Computed values

Formula	Symmetry	Case	expt.	Method	Volume [Å³/atom]
beryllium zinc telluride (BeZn<sub>3</sub>Te<sub>4</sub>)	Cc	-	-	MACE-MPA-0 (machine-learned potential)	28.0
Ta-W compound TaW<sub>2</sub>	Fmmm	uniaxial [001] strain of -2.4%	-	EAM (force field)	16.3
ordered Zr<sub>0.5</sub>Ti<sub>0.5</sub>Se<sub>2</sub>	P-4m2	-	Zr0.5Ti0.5Se2 (P2/m): volume 23.13 Å³/atom (diffraction)	PBEsol	21.9
orthorhombic germanium monosulfide	Pnma	-	volume 20.54 Å³/atom (diffraction)	rev-vdW-DF2	20.9
ordered ZnSe<sub>0.5</sub>S<sub>0.5</sub>	P-4m2	-	-	PBE+D3(BJ)	20.9
ordered Sc<sub>0.75</sub>Ga<sub>0.25</sub>N	Pmmm	-	-	PBEsol	10.8
zincblende zinc sulphide	F-43m	-	volume 20.51 Å³/atom (diffraction)	PBE	20.2
beta-quartz silicon dioxide	-	-	volume 13.23 Å³/atom (diffraction)	PET-MAD-S 1.6+D3(BJ) (machine-learned potential)	13.6